formula; symmetry; functional; remark; result; measured
Ba2 Ge1 Hf1 O6; No. 225; r2SCAN; -; magnetic moment 0.00 μB/atom; -
Ba3 Ga4 O9; No. 5; r2SCAN; -; average volume per atom 17.6 A^3/atom; -
titanite-type CaAlTaO5; -; HSE06; -; "theoretical minimum direct band gap 5.69 eV; density 5.38 g/cc; ΔE vs. competing phases -7 meV/atom"; -
Cd1 O5 Os1 Sr1; No. 15; r2SCAN; -; average volume per atom 13.6 A^3/atom; -
Al1 B1 Cs2 H6; No. 63; r2SCAN; -; "density 2.60 g/cc; ΔE vs. competing phases 15 meV/atom; cohesive energy 2.88 eV/atom"; -
kappa-phase Hf9Mo4Si; -; r2SCAN; -; magnetic moment 0.00 μB/atom; -
Cs1 Fe1 Mn1 N2; No. 67; r2SCAN; -; "density 5.53 g/cc; ΔE vs. competing phases 19 meV/atom; cohesive energy 3.95 eV/atom"; -
Bi1 Br4 Te2; No. 2; r²SCAN+D4; -; theoretical E_g 1.15 eV; -
Li5CaYbBi3; I4mm; r2SCAN; -; "Debye sound velocity 2.21 km/s; max. P-wave velocity V_P over all directions 3.60 km/s; minimum sound velocity over all directions 1.54 km/s; Z_ac (polycrystalline) 20.6 MRayl; κ_min (Cahill, 300 K) 0.49 W/mK"; -
YAgSb2; P4/nmm; r2SCAN; -; magnetic moment 0.00 μB/atom; -
Ca(OH)2; C2/c; r²SCAN+rVV10; -; theoretical E_g 5.13 eV; -
Nb1 O1; No. 221; PBEsol; -; average volume per atom 12.3 A^3/atom; volume = 12.44 Å³/atom (diffraction)
La2 Na2 Se5 Sn1; No. 12; r²SCAN+rVV10; -; theoretical E_g 1.58 eV; -
Li1 Nd1 O2; No. 63; r2SCAN; 4f levels left out; theoretical E_g 2.88 eV; -
Be1 Ge1 Yb1; No. 129; the Hubbard-I limit (on PBEsol, with multiplets scaled to measurement); -; valence state of the f-block ion (Hubbard-I limit) 2; -
Co1 Fe2 O6 Ru1; No. 146; r²SCAN+U; -; average volume per atom 10.4 A^3/atom; -